Simulation summary

When a (110) slab of molybdenum (Mo) [No. 229] (11.0 Å thick) is calculated with DFT (PBE) (remark: doubtful: it includes the strain energy of another functional's geometry), the surface formation energy is 3.0 J m-2. In the lab, Mo (bcc, Im-3m) shows a mean surface energy of 2.2 J/m².
We ran DFT (PBEsol) on the neutral Oᵢ defect in CdHgSe₂ [No. 1] (24-atom host supercell) and found that its maximum host-atom displacement is 0.788 Å.
We ran DFT (PBE) on In₅AsSb₄ [No. 119] and found that its cell volume per atom is 35 A^3/atom.
When InGaSe₂ [No. 186] is calculated with DFT-LDA, the cell volume per atom is 26 A^3/atom.
When silver orthovanadate (Ag₃VO₄) [No. 15] is calculated with PW91, the cell volume per atom is 15 A^3/atom. When Ag3VO4 (C2/c) is measured, the volume is 14.58 Å³/atom (100 K, diffraction).
When MgGeO₂ (001) [No. 62] (15.1 Å thick) is calculated with SCAN, the ionization energy is 5.5 eV.
When CuBiOTe (100) [No. 129] (8.0 Å thick) is calculated with r2SCAN meta-GGA (remark: doubtful: it includes the strain energy of another functional's geometry), the surface formation energy is 0.4 J m-2.
When Ga substituting for Ge (site 2 of 3) in Ge3Si3N8 [Pm] (1 in 6) is calculated with DFT (PBEsol), the a-axis lattice constant is 7.858 Å, the lattice parameter b is 2.996 Å, the lattice parameter c is 7.849 Å, the average distance from the impurity site to the 4 nearest atoms is 1.867 Å and the volume change per atom is 0.885 %.
We ran optB88-vdW on a 2D sheet of Ti₂CO₂ [No. 119] (3 monolayers) and found that its electron affinity is 6.0 eV.
When Ga substituting for Si (site 1 of 2) in R8 Si [R-3] (1 in 32) is calculated with r2SCAN meta-GGA, the a-axis lattice constant is 9.394 Å, the lattice parameter c is 5.685 Å, the average distance from the impurity site to the 4 nearest atoms is 2.437 Å and the volume change per atom is 0.042 %.
When the (100) surface of tetragonal SrHfO3 [I4/mcm] (11.4 Å film) is calculated with DFT (PBEsol), the avg. NN distance r_NN is 2.109 Å, the height difference between the highest and lowest nuclei in the film is 10.48 Å and the minimum atomic pair distance r_min is 1.925 Å.
We ran HSE03 on TiWO₅ (100) [No. 31] (5.7 Å thick) and found that its ionization energy is 8.0 eV.
We ran revPBE on the (100) surface of HfO2 [P42/nmc] (3.5 Å film) and found that its calculated energy gap is 4.1 eV. In the lab, bulk HfO2 (phase not stated) shows a band gap of 5.8 eV (approximate value).
We ran DFT (PBEsol) on the Sn_In defect (site 3 of 4) in In₂AlP₂Sb [No. 156] (substitution level 1/12) and found that its a-axis lattice constant is 4.229 Å, its lattice parameter c is 20.69 Å, its average distance from the impurity site to the 4 nearest atoms is 2.603 Å and its volume change per atom is 0.717 %.
We ran DFT (PBEsol) on a (112̄0) slab of barium disilicide (BaSi₂) [No. 191] (12.3 Å thick) and found that its surface formation energy is 0.5 J m-2.
We ran DFT (PBE) on the Se_S defect in AgBiS [No. 62] (substitution level 1/8) and found that its ΔE_sub is -0.1 eV.
When Al₂CS [No. 160] is calculated with PBE0@PBE, the calculated E_g^dir is 3.443 eV.
When Ag₂InSn (010) [No. 11] (4.9 Å thick) is calculated with DFT (PBEsol), the vacuum work function is 4.3 eV.
We ran DFT (PBEsol) on TiGaSb (100) [No. 43] (3.9 Å thick) and found that its surface formation energy is 1.2 J m-2.
We ran DFT (PBE) on the Mg_Na defect (13-fold site) in Na₂BaSi₄ [No. 46] (substitution level 1/8) (remark: doubtful) and found that its total spin magnetic moment of the cell is 0.111 μB and its largest local magnetic moment (spin contribution) is 0.008 μB.
When the neutral v_Eu defect in europium hexaboride (EuB₆) [No. 221] (28-atom supercell, Eu-rich conditions) is calculated with SevenNet-l3i5 (machine-learned potential), the energy of formation is 5.0 eV.
We ran optB88-vdW on Li₉Bi₂Sb [No. 71] (remark: doubtful: it includes the strain energy of another functional's geometry) and found that its formation energy from the elements is -0.6 eV/atom.
We ran r2SCAN meta-GGA on InGa₃P₄ (112̄0) [No. 156] (7.9 Å thick) and found that its calculated energy gap is 2.0 eV.
When a sheet of Fe2AsI [P4mm] (1 layer) is calculated with HSEsol, the magnetization M is 1.6 μB/atom.
When the neutral v_Sc defect in O3-NaScO₂ [No. 166] (28-atom simulation cell, with respect to the elemental phases) is calculated with DFT (PBEsol), the energy of formation is 13.3 eV.
When Co2C [Pnnm] is calculated with PET-OMat-S (machine-learned potential), the formation energy from the elements is 0.1 eV/atom. Experimentally, Co2C (Pnnm) has a formation enthalpy of 4 kcal/mol, or 0.0578 eV/atom (orthorhombic, 298 K).
We ran DFT (PBE) on the neutral v_Hf defect in hafnium nitride (HfN) [No. 194] (36-atom supercell, Hf-rich conditions) (remark: doubtful: it includes the strain energy of another functional's geometry) and found that its energy of formation is 3.5 eV.
When the Sb_Sn defect (site 1 of 3) in SnSiC₂ [No. 156] (substitution level 1/9) is calculated with HSE06 hybrid DFT, the calculated widest gap in the density of states around E_F is 1.750 eV and the calculated occupied-unoccupied gap is 0.000 eV.
We ran DFT-LDA on In₄AsP₃ [No. 215] and found that its cell volume per atom is 26 A^3/atom.
When tetragonal silver gallium sulfide is calculated with DFT (PBEsol), the formation energy from the elements is -0.5 eV/atom. Experimentally, AgGaS2 (I-42d) has a formation enthalpy of -302.8 kJ/mol, or -0.7846 eV/atom (298 K, EMF).
When Ga2NP [P3m1] is calculated with PBE+D3(BJ), the average DOS within approximately ±0.2 eV of the Fermi level is 0.080 states/eV per atom.
We ran DFT-LDA on Zn₅Se₄Te (112̄0) [No. 160] (4.0 Å thick) and found that its surface formation energy is 0.4 J m-2.